hybrid DFT (HSE06) predicts that the (100) surface of BaMgAg (space group P4/nmm) (9.4 Å film) has a work function Φ of 2.74 eV.

DFT (r2SCAN) predicts that a Nb atom occupying a W lattice site in Br2 Cl4 K2 W1 (space group I4/m, #87) (substitution level 1/4) (remark: doubtful: the cells may be in different spin or electronic states, so their differences needn't come from the stated change) has an electronic density of states near the Fermi level (within about 0.4 eV) of 0.788 states/eV per atom.

PET-OMat-S (machine-learned potential) predicts that wurtzite-derived Mg2SbN3 has an atomic volume of 13.9 A^3/atom.

DFT (r2SCAN) gives a (010) surface slab of Au4 Cu1 Ga1 (t_film ≈ 11 Å, surface ∥ parent {001}_tet) an electronic density of states near the Fermi level (within about 0.2 eV) of 0.288 states/eV per atom.

GAM predicts that the (11-20) surface of K2PdNiH6 (space group P-3m1) (5.6 Å film) has a computed direct band gap of 0.373 eV.

DFT (PBEsol) predicts that HgZn2S3 (space group R3m) has an elastic constant C13 of 48.86 GPa, an elastic constant C33 of 134.2 GPa, an elastic constant C44 of 22.82 GPa, a Voigt-Reuss-Hill Poisson ratio ν_VRH of 0.337, a longitudinal sound speed in the polycrystalline material of 4.316 km s⁻¹ and a speed of sound (shear waves, polycrystal) of 2.142 km s⁻¹.

AM05 gives a Bi atom occupying a Ge lattice site (9-fold site) in Ge5 Pt5 Ta4 (space group P1, #1) (substitution level 1/10) (remark: doubtful: it includes the strain energy of another functional's geometry) a ΔE_sub of 2.04 eV.

DFT (PBEsol) gives the neutral Pb vacancy in Ba1 Br2 Hg1 O2 Pb1 (space group Cm, #8) (28-site supercell, all Δμ = 0 relative to the elemental phases) an energy of formation of 4.59 eV.

HSE06+BSE predicts that an ultrathin sheet of Mo1 Te2 (space group P6_3mc, #186) (2L) has an Eb^exc of the direct-exciton ground state of 0.278 eV and an energy of the lowest optically active exciton of 1.215 eV.

DFT (r2SCAN) gives a (110) slab of Ni3 W1 Zn2 (space group P4/mmm, #123) (d_slab = 3.8 Å) a computed bandgap of 0.00 eV.

MACE-MPA-0 (machine-learned potential) gives Ac1 Br2 I1 (space group Cmcm, #63) (remark: without LO-TO splitting) a highest Γ-point phonon frequency of 146 cm^-1.

r²SCAN+rVV10 gives a (11-20) slab of Cu1 F6 Ni1 (space group R-3, #148) (d_slab = 9.7 Å) (remark: doubtful: the run may have ended in a false, metastable or unconverged electronic or spin state) a magnetic moment per atom of 0.37 μ_B/atom.

mBEEF predicts that USn3 (space group P4/mmm) has an electronic density of states near the Fermi level (within about 0.4 eV) of 1.435 states/eV per atom and a highest spin magnetic moment among all atomic sites of 2.325 μ_B.

hybrid DFT (HSE06) gives a (101) slab of Mo1 Ni4 (space group I4/m, #87) (d_slab = 8.9 Å) a computed bandgap of 0.00 eV. As measured, bulk Mo1 Ni4 (I4/m) has a band gap of 0 eV (metallic, no gap).

PET-OMat-S+D3(BJ) (machine-learned potential) predicts that Ga1 P1 Si2 (space group I-42d, #122) has a bulk modulus B0 of 85 GPa.

PET-OMat-S (machine-learned potential) gives In1 Se4 Y8 (space group I4/m, #87) a bulk modulus B0 of 57 GPa.